DFT results

hexagonal Sc2CsRbTe4 (No. 187) by PET-MAD-S 1.6 (machine-learned potential) -> Voigt–Reuss–Hill shear modulus 20.40 GPa, Young's modulus (Voigt–Reuss–Hill average) 50.47 GPa, elastic modulus C11 56.27 GPa, elastic modulus C12 17.01 GPa, elastic modulus C13 19.50 GPa, elastic modulus C33 64.03 GPa
Au2Ge2BiSb (Pm), +1% uniaxial strain along [001] by HSE06 (remark: doubtful: it relaxed to a cell whose proportions differ from the given one's by over 8%) -> average DOS within approximately ±0.2 eV of the Fermi level 0.399 states/eV per atom, elastic strain energy 0.444 meV atom⁻¹, uniaxial stress (+ tensile, − compressive) 0.526 GPa
tetragonal Ca2H2BrI (No. 99), lattice parameters set to Sr2H2BrI values by r2SCAN -> static dielectric constant 15
tetragonal Ni3CaB (No. 99), lattice parameters set to CaPt3B values by SevenNet-l3i5 (machine-learned potential) (remark: doubtful: a control may not isolate what it is meant to, or may not be quite as described; without LO-TO splitting) -> highest optical phonon frequency at Γ 491 cm⁻¹
rhombohedral VAgO3 (No. 148) by MACE-MPA-0 (machine-learned potential) -> atomic volume 13 Å³/atom; vs expt.: VAgO3 (C2/c): volume = 14.08 Å³/atom (diffraction)
trigonal IrPbKH6 (No. 156) by PBEsol -> effective mass of electrons 0.69 mₑ
rhombohedral GaNbBr6 (No. 148) by TM -> directional harmonic mean hole mass ⟨1/mh*⟩⁻¹ 0.948 mₑ
trigonal Ga2CdSiO6 (No. 164) by rVV10 -> elastic modulus C44 21.67 GPa, Poisson's ratio (Voigt–Reuss–Hill average) 0.335
orthorhombic HgCdSTe (No. 25) by HSE06 (remark: without LO-TO splitting) -> highest optical phonon frequency at Γ 233 cm⁻¹
Ba2AuIn3 (Cm), -1.5% biaxial strain in the (001) plane by PBEsol -> theoretical energy band gap 0.0 eV
MgCd5Te6 (R3) by HISS+SOC -> theoretical energy band gap 1.8 eV
tetragonal Au4Sc (No. 87), +0.8% [110] uniaxial strain by LAK -> average DOS within approximately ±0.2 eV of the Fermi level 0.278 states/eV per atom